Computed values

crystal, symmetry, case, theory, remark, volume [A^3/atom], experimental value
GeSi3, Pmmn, +1.5% biaxial strain in the (001) plane, Tersoff (force field), -, 21, -
Cs3SeO4H, P-43m, -, DFT (LDA), -, 23, -
monoclinic ordered Ge0.5Sn0.5O2, Cc, -, r²SCAN+D3(BJ), -, 18, -
rutile SnO2, P42/mnm, +1.2% uniaxial strain along [100], DFT (r2SCAN), -, 12, unstrained SnO2 (P42/mnm): volume 11.97 Å³/atom (diffraction)
rhombohedral CoPtSi4, R-3m, -, DFT-PBEsol, -, 14, -
trigonal InSb3N2As2, P3m1, -, DFT-PBEsol, doubtful: it relaxed to a cell whose proportions differ from the given one's by over 8%, 25, -
TiFeCoSi, F-43m, +0.75% biaxial strain in the (001) plane, DFT-PBEsol, -, 11, -
rhombohedral GaAl3BAs5, R3m, +1.5% biaxial strain in the (0001) plane, hybrid DFT (HSE06), -, 22, -
ZrV2S2Se4, C2/m, -, r²SCAN+rVV10, -, 21, -
rhombohedral TaMo2N3, R32, -, PET-MAD-S 1.6 (machine-learned potential), -, 10, -
SrNiCuGa, R3m, -, r²SCAN-L, -, 20, -
cubic lutetium pyrogermanate, -, -, DFT (r2SCAN), -, 11, Lu2Ge2O7 (P41212): volume 12.57 Å³/atom (diffraction)
Nb3Ti3Ge2Si, P-62m, -, hybrid DFT (HSE06), -, 16, -
tetragonal KGaSnS4, I-4, -, DFT-PBEsol, -, 28, -
rhombohedral PbCd5Te6, R3, -, DFT (r2SCAN), -, 37, -
tetragonal Ti3RhPt2, P4/mmm, -, TM, -, 15, -